DFT results

Ge₆S₃Se₂Te (#8)
functional: DFT (PBEsol)
mean atomic volume: 21 Å³/atom

Rb₂TeBr₂Cl₂I₂ (#12), uniaxial strain ε = -1.5% along [010]
functional: HSE06 hybrid DFT
mean atomic volume: 39 Å³/atom

Ta₃W₂Ru (#65)
functional: DFT (PBEsol)
mean atomic volume: 16 Å³/atom

K₂CdSnI₆ (#146)
functional: HSE06 hybrid DFT
mean atomic volume: 43 Å³/atom

CsSnBiBr₆ (#149)
functional: HSE06 hybrid DFT
mean atomic volume: 45 Å³/atom

Sr₂ScNbO₆ (#225)
functional: SCAN+rVV10
mean atomic volume: 13 Å³/atom

Cu₂SiSe₃ (#9), (010) in-plane biaxial strain of +0.75%
functional: MACE-MPA-0+D3(BJ) (machine-learned potential)
mean atomic volume: 20 Å³/atom

Co₁₀NiPtAl₄ (#44), uniaxial strain ε = -4.5% along [100]
functional: SevenNet-0 (machine-learned potential)
mean atomic volume: 11 Å³/atom

Mn₂CoAl₃ (#123), (001) in-plane biaxial strain of +1.5%
functional: PET-OMat-S (machine-learned potential)
mean atomic volume: 13 Å³/atom

RhSn₂ (#64), (010) in-plane biaxial strain of +2%
functional: HSE06 hybrid DFT
mean atomic volume: 21 Å³/atom
observed: unstrained RhSn2 (I4/mcm): volume 19.25 Å³/atom (diffraction)

FePtZnCu (I-4m2)
functional: MACE-MPA-0 (machine-learned potential)
mean atomic volume: 14 Å³/atom

CaTiIrAl (#129), (110) in-plane biaxial strain of -1%
functional: PET-OMat-S (machine-learned potential)
mean atomic volume: 17 Å³/atom

HfTa₂VO₈ (#21), 12 GPa
functional: DFT (PBEsol)
mean atomic volume: 12 Å³/atom

TiSiGe (#43)
functional: DFT-LDA
mean atomic volume: 14 Å³/atom

GeCN₂ (#194)
functional: CHGNet 0.3.0 (machine-learned potential)
mean atomic volume: 14 Å³/atom

Cs₂NaCrI₆ (#164)
functional: DFT-LDA
mean atomic volume: 38 Å³/atom